DFT results

* hexagonal Nb4AuSiC2 (P-6m2): optB88-vdW (remark: doubtful: it includes the strain energy of another functional's geometry) formation energy -0.50 eV per atom
* NiAs-type CrTe: r2SCAN meta-GGA formation energy -0.37 eV per atom
* rhombohedral Ga7P2Bi2Sb3 (R3m): DFT-LDA (remark: doubtful: it includes the strain energy of another functional's geometry) formation energy -0.07 eV per atom
* cubic Ti3PbB (Pm-3m): optB88-vdW formation energy -0.35 eV per atom
* orthorhombic CoAu5 (Cmmm): HSE06 hybrid DFT (remark: not the ground state) formation energy -0.04 eV per atom
* La2FeNiO6 (R-3): GGA-PBEsol formation energy -2.38 eV per atom
* ZrSi4C5 (I-4): PET-OMAD-S (machine-learned potential) formation energy -0.10 eV per atom
* orthorhombic W2VSi6 (C222): HSE06 hybrid DFT (remark: doubtful: it includes the strain energy of another functional's geometry) formation energy -0.39 eV per atom
* MoIn2SbO8 (Cmmm): r2SCAN meta-GGA (remark: not the ground state) formation energy -1.84 eV per atom
* trigonal Ga3AlPAs3 (P3m1): SevenNet-l3i5 (machine-learned potential) formation energy -0.39 eV per atom
* orthorhombic CaAuAg (Imma): rev-vdW-DF2 (remark: doubtful: it includes the strain energy of another functional's geometry) formation energy -0.48 eV per atom
* Ag2ZnGeSe4 (I-42m): DFT-LDA formation energy -0.24 eV per atom
* tetragonal Mg4ZrAg (P4/mmm): SCAN+rVV10 formation energy -0.11 eV per atom
* tetragonal NbCuIn2 (P4/mmm): MACE-MPA-0 (machine-learned potential) formation energy 0.04 eV per atom
* monoclinic Te4Sb3AsBr4 (Cm): r²SCAN+D3(BJ) formation energy -0.43 eV per atom
* hexagonal SrCu2Si (P6_3/mmc): GGA-PBEsol formation energy -0.31 eV per atom
* rhombohedral Mg3ZnGe2O8 (R-3m): r²SCAN+D3(BJ) (remark: doubtful: it includes the strain energy of another functional's geometry) formation energy -2.40 eV per atom
* Rh2NiAl3 (P4/mmm): r²SCAN+rVV10 formation energy -0.98 eV per atom
* orthorhombic TiCoCu (Cmcm): BEEF-vdW formation energy -0.24 eV per atom
* Cd3Al2Se6 (R3): DFT-LDA (remark: doubtful: it includes the strain energy of another functional's geometry) formation energy -0.64 eV per atom
* SrCaOTe (P63mc): GGA-PBEsol formation energy -2.05 eV per atom
* orthorhombic NbVRh4Sn2 (Cmmm): AM05 (remark: not the ground state; doubtful: it includes the strain energy of another functional's geometry) formation energy -0.44 eV per atom
* CsBe4As3 (P4/mmm): GGA-PBEsol formation energy -0.25 eV per atom
* B2 RhGa (Pm-3m): GGA-PBEsol formation energy -0.71 eV per atom; vs measured: formation enthalpy = -146 kJ/mol (give or take 0.024, by direct synthesis calorimetry)
* cubic Mn2FeGe (F-43m): RPA@PBEsol (remark: doubtful: it includes the strain energy of another functional's geometry) formation energy -0.14 eV per atom
* orthorhombic KH2SI (Pmma): r2SCAN meta-GGA formation energy -0.82 eV per atom
* CaLi2S2 (P-3m1): mBEEF (remark: doubtful: it includes the strain energy of another functional's geometry) formation energy -1.88 eV per atom
* triclinic Ba4Zn3HgAs4 (P1): r²SCAN+D3(BJ)-ATM formation energy -0.91 eV per atom
* hexagonal Sc2Se (P6_3mc): DFT-LDA formation energy -1.07 eV per atom
* Sr2RuHgO6 (C2/m): r2SCAN meta-GGA formation energy -1.75 eV per atom
* tetragonal LaHf2NbO8 (I-4): MACE-MPA-0 (machine-learned potential) formation energy -3.39 eV per atom
* tetragonal RbAgPo (P4/nmm): r2SCAN meta-GGA formation energy -0.60 eV per atom